Calculated properties

PdCd2 (I4/mcm); WC; D(E) averaged from about 0.4 eV below to about 0.4 eV above EF 0.302 states/eV per atom
BGaAlP3 (P3m1); r²SCAN; directionally averaged hole effective mass (harmonic mean) 0.294 m_e
FrNiH (Cmcm); BEEF-vdW; bulk modulus 15 GPa
ordered SnS0.5SeTe0.5 (P3m1); rev-vdW-DF2; heat of formation -0.3 eV atom⁻¹
TeO3 (R-3c), +3% uniaxial strain along [0001]; r²SCAN; mean atomic volume 12 Å³/atom [observed: unstrained TeO3 (R-3c): volume 11.27 Å³/atom (diffraction)]
Mg5Li (P-62m); LAK; mean atomic volume 22 Å³/atom
Mo4S7Te (R3m); GGA-PBEsol; elastic constant C33 146.1 GPa; elastic constant C44 28.85 GPa; VRH Poisson's ratio 0.317; isotropic aggregate VP 4.484 km s⁻¹; vt (polycrystal) 2.319 km s⁻¹; Debye temperature (elastic) 292.3 K
Sc3RhAl3Sn2 (P-62m); r²SCAN; mean atomic volume 19 Å³/atom
In2B2P3As (P-4m2); PET-OMAD-S (machine-learned potential); heat of formation 0.0 eV atom⁻¹
Nb2Ni3RhAl6 (I4mm); r²SCAN; mass density 6.362 g/cm^3; nearest-neighbor distance averaged over all atoms 2.551 Å; lattice parameter along the a axis 4.089 Å; c-axis lattice parameter 19.57 Å; average bond length from Ni to its 8 closest atoms 2.496 Å; average bond length from Rh to its 8 closest atoms 2.526 Å
ordered HgSn0.5Ge0.5P2 (I-4); LDA; mean atomic volume 23 Å³/atom
LiYS2 (I-42d); r²SCAN (remark: doubtful); directionally averaged hole effective mass (harmonic mean) 2.267 m_e
InMnSn (P4/nmm); LDA; D(E) averaged from about 0.2 eV below to about 0.2 eV above EF 0.722 states/eV per atom; maximum site-projected spin moment 3.159 μB
BaAg2PtSi (I4mm); PET-OMAD-S (machine-learned potential); bulk modulus 80 GPa
NbCuNi6 (Cmmm), -2% equibiaxial strain in (001); PET-OMAD-S (machine-learned potential); mean atomic volume 11 Å³/atom
MgTa2Zr (P4mm); PET-MAD-S 1.6 (machine-learned potential) (remark: without LO-TO splitting); highest Γ-point phonon frequency 237 1/cm